DFT results

Compound, Space group, System, Method, Cell volume per atom [Å^3/atom], experimental value
HMnO2, "P21/c, #14", +1.5% uniaxial deformation along [100], DFT-LDA, 6.9, unstrained HMnO2 (Pnma): volume = 8.72 Å³/atom (diffraction)
AlB3N4, "P-6m2, #187", pressurized to 2 GPa, GFN1-xTB (tight binding), 10.5, -
CuIn3As2Se2, "P-4m2, #115", +3% uniaxial deformation along [110], PET-MAD-S 1.6 (machine-learned potential), 26.6, -
Al2Rh, "P4/mmm, #123", -, r2SCAN meta-GGA, 16.7, -
V3Mn3Sn2, "Pm, #6", pressurized to 5 GPa, DFT (PBEsol), 13.6, -
Hf3Si3N8, "R3, #146", -, PET-OMat-S (machine-learned potential), 11.8, -
Ba2FeNbO6, Amm2, -1.6% biaxial strain in the (001) plane, DFT (PBE), 13.4, -
beta-pyrochlore CsOs2O6, -, -, DFT (PBEsol), 14.6, -
Ba2BiTaO6, "Pmm2, #25", +1% uniaxial deformation along [001], PET-MAD-S 1.6 (machine-learned potential), 17.6, -
Al4PAs2Sb, "P3m1, #156", -, r2SCAN meta-GGA, 23.8, -
PtIr2Al6, Pmmm, +1% biaxial strain in the (001) plane, PET-OMAD-S (machine-learned potential), 17.3, -
Ca2Cu, "Pnma, #62", +1.2% uniaxial deformation along [100], DFT (PBEsol), 29.1, -